Simulation summary

At the AM05 level, PtCu3 (Pm-3m) shows a density of states within about 0.2 eV of the Fermi level of 0.457 states/eV per atom and a mean Fermi velocity of 5.876 10⁵ m/s.
At the HSE06+D3(BJ) level, ordered InTe0.25Se0.25S0.5 (#160) shows a lowest optical phonon at the zone centre (negative if imaginary) of 22.11 cm⁻¹.
At the DFT-PBEsol level, Ca3BPO3 (#194) shows a mean electron effective mass of 0.31 electron masses.
According to DFT-PBEsol, ScTiPd4Al2 (#123) has a lowest optical phonon at the zone centre (negative if imaginary) of 81.11 cm⁻¹.
At the DFT-PBEsol level, KMgBiCl6 (#149) shows a shear modulus (Hill average) of 6.48 GPa, a Young's modulus (Hill average) of 17.05 GPa, an elastic constant C11 of 34.24 GPa, an elastic constant C12 of 18.90 GPa and an elastic constant C13 of 10.40 GPa.
At the SevenNet-l3i5 (machine-learned potential) level, AgNO3 (#167) shows a volume of 14.0 Å³ per atom. In experiments on AgNO3 (Pbca), the volume is 12.97 Å³/atom (diffraction).
According to DFT-PBEsol, AgSeO4 (#2) (lattice fixed to that of AgSO4) (remark: without LO-TO splitting) has a highest zone-center phonon frequency of 830 cm⁻¹.
According to PET-OMat-S (machine-learned potential), Ag3VS3Se (#160) has a formation energy of -0.40 eV per atom.